Simulation summary

Calculations on rorisite (calcium fluorochloride) (space group P4/nmm, No. 129) with HSE06 yield a computed least direct gap of 7.29 eV. With HSE06, we obtain for ScV3O9 (space group P21/m) a computed least direct gap of 1.92 eV. With HSE06, we obtain for K3GeTe3 (space group C2/c) a computed least direct gap of 1.99 eV and a computed band gap with spin-orbit coupling of 1.85 eV. Calculations on HgBeTe₂ (space group I4̄2d, No. 122) with HSE06 yield a computed least direct gap of 1.88 eV, a computed band gap with spin-orbit coupling of 1.57 eV, a density of 6.91 g/cm³ and an energy above competing phases of 24 meV/atom. Calculations on layered perovskite Rb₂MgF₄ with HSE06 yield a computed least direct gap of 8.74 eV. In experiments on TbBiV2O8 (alloy, I41/amd), the band gap is 2.62 eV (diffuse reflectance). With r²SCANh, we obtain for TbBiV2O8 (space group I-4m2) (remark: 4f levels left out) a computed least direct gap of 4.26 eV. With PBE0, we obtain for NaSrHf7O16 (space group P1) a computed least direct gap of 2.68 eV, a density of 8.58 g/cm³ and an energy above competing phases of 59 meV/atom. Calculations on yavapaiite-type BaGe(PO₄)₂ (space group C2/m, No. 12) with HSE06 yield a computed least direct gap of 6.65 eV. With HSE06, we obtain for HgCd2Se2S (space group Cmc21) a computed least direct gap of 1.15 eV, a density of 6.09 g/cm³ and an energy above competing phases of 20 meV/atom. As measured, SrAl2O4 (P21) has an optical gap of 6.5 eV (onset of fundamental absorption in VUV spectra). Calculations on SrAl2O4 (space group P21) with HSE06 yield a computed least direct gap of 6.04 eV and a computed band gap with spin-orbit coupling of 5.95 eV. Calculations on Hg3BeSe4 (space group I-42m) with HSE06 yield a computed least direct gap of 0.80 eV. With HSE06, we obtain for La3Ga5HfO14 (space group P321) a computed least direct gap of 5.59 eV and a computed band gap with spin-orbit coupling of 5.54 eV. With HSE06, we obtain for Cs2CaSe2 (space group Ibam) a computed least direct gap of 3.55 eV and a computed band gap with spin-orbit coupling of 3.17 eV. With HSE06, we obtain for alacranite (As₈S₉) a computed least direct gap of 2.40 eV. With HSE06, we obtain for ScAsTe (space group Pnma) a computed least direct gap of 0.60 eV. Calculations on sodium tellurate (Na₂TeO₄) (space group Pbcn, No. 60) with HSE06 yield a computed least direct gap of 3.89 eV and a computed band gap with spin-orbit coupling of 3.90 eV. Calculations on InSn₂Br₅ (space group I4/mcm, No. 140) with HSE06 yield a computed least direct gap of 3.09 eV. With HSE06, we obtain for Ga2GeS (space group I-42d) a computed least direct gap of 1.57 eV and a computed band gap with spin-orbit coupling of 1.54 eV. Calculations on CaDy₂Te₄ (space group P2/m, No. 10) with HSE06 (remark: 4f levels left out) yield a computed least direct gap of 1.23 eV and a computed band gap with spin-orbit coupling of 0.93 eV. Calculations on Lu₆ZnIn₅O₁₈ (space group Cm, No. 8) with r²SCANh yield a computed least direct gap of 0.96 eV, a density of 8.28 g/cm³ and an energy above competing phases of 60 meV/atom. With HSE06, we obtain for magnesium zirconate (MgZrO₃) (space group R3̄, No. 148) a computed least direct gap of 6.24 eV. Experimentally, Ag3PS4 (Pmn21) has a band gap of 2.43 eV (powder, diffuse reflectance). Calculations on silver thiophosphate (Ag₃PS₄) (space group Pmn2₁, No. 31) with HSE06 yield a computed least direct gap of 2.24 eV and a computed band gap with spin-orbit coupling of 2.24 eV. Calculations on AgCuAl₂Se₄ (space group I4̄, No. 82) with HSE06 yield a computed least direct gap of 2.24 eV and a computed band gap with spin-orbit coupling of 2.19 eV. Calculations on AgTeO₃ (space group P2₁/m, No. 11) with HSE06 yield a computed least direct gap of 2.89 eV and a computed band gap with spin-orbit coupling of 2.68 eV.